Computed values

Ca$_3$Ir$_2$B [C2/c, monoclinic] was studied in r²SCAN+SOC, where its density of states N(E) averaged over approximately E$_F$ ± 0.4 eV equals 0.444 states/eV per atom.
Within r2SCAN, a film, in (10$\bar{1}$0) orientation, of Y$_3$PdAl$_3$Si$_2$ (approximately 12 Å thick, indexed in the ordered unit cell, with Gd on the outermost Y sites) is found to have a density of states N(E) averaged over approximately E$_F$ ± 0.2 eV of 0.282 states/eV per atom, a near-E$_F$ spin polarization of -5.21 % and a max. atomic spin moment m$_s$ of 7.154 μB.
Within PET-MAD-S 1.6 (machine-learned potential), the (110) surface of Ta3WMo2 [P4/mmm] (4.5 Å film) is found to have a specific surface energy of 2.94 J/m^2.
Within r²SCAN+rVV10+SOC, Sn substituting for In (site 6 of 7) in In7GaAs6Sb2 [Pm] (1 in 14) (remark: doubtful: it includes the strain energy of another functional's geometry) is found to have a substitution energy of 1.00 eV.
Within r²SCAN+D3(BJ)-ATM, Nb$_2$RhAl$_3$ [P6$_3$/mmc, hexagonal] is found to have a density of states N(E) averaged over approximately E$_F$ ± 0.4 eV of 0.559 states/eV per atom.
PdNiAgIn$_2$ [P3m1, trigonal] was studied in LDA, where its density of states N(E) averaged over approximately E$_F$ ± 0.4 eV equals 0.501 states/eV per atom.
Within r²SCAN+SOC, the (010) surface of NbCuTe2 [P21/m] (3.8 Å film) (remark: doubtful: it includes the strain energy of another functional's geometry) is found to have a specific surface energy of 0.52 J/m^2.
In the lab, bulk In3PAs2 (alloy, F-43m) shows a band gap of 0.7 eV (0 K, transmission edge and photoluminescence). Within HISS, the (10-10) surface of In3PAs2 [P-3m1] (10.2 Å film) is found to have a computed energy gap of 0.00 eV.